Calculated properties

LiSbNF [R3m, No. 160] by PBE0@PBE → calculated band gap 3.03 eV
rhombohedral BaTiO3 [R3m] by PBEsol0 → calculated band gap 4.48 eV; vs lab value: BaTiO3 (P4mm): band gap 3.2 eV
Co₂Ni₂SiGe [P3m1, No. 156], at 2.5 GPa by GGA-PBE → calculated band gap 0.00 eV
SnSi₃S₈ [C2, No. 5], +5.4% shear strain between [010] and [001] by HSE → calculated band gap 3.32 eV
Ge₃Si₃N₈ [Pm, No. 6], -1.2% biaxial strain in the (100) plane by PBE+D3(BJ) → calculated band gap 3.21 eV
rhombohedral perovskite cesium germanium tribromide, +2.25% shear strain between [0001] and [11-20] by DFT-LDA → calculated band gap 0.58 eV
LiLaIn₆ [P4/mmm, No. 123] by GGA-PBEsol → calculated band gap 0.00 eV
paraelectric lithium niobate by HSE06@PBE → calculated band gap 4.55 eV; vs lab value: LiNbO3 (R3c): band gap 4.0 eV (approximate value)